Task: estimate the QSGW result for orthorhombic CaTaO2N in #26 (r2SCAN-optimized structure).
Answer: computed minimum direct energy gap 3.61 eV
In the lab, CaTaO2N (orthorhombic perovskite, Pnma) shows a band gap of 2.4 eV (powder, diffuse reflectance).

Q: What does G₀W₀@r2SCAN give for gahnite (ZnAl2O4) (r2SCAN-optimized structure)?
A: The computed minimum direct energy gap is 7.25 eV.